Simulation summary

## As2 Cs1 In3 Te2 (I-4m2)
r2SCAN+rVV10 results
ΔHf: -0.6 eV/atom

## BiSI (I4/m)
r2SCAN results
ΔHf: -0.5 eV/atom
lab value: BiSI (Pnma): formation enthalpy -120 kJ/mol (at 298 K, by electromotive force measurements)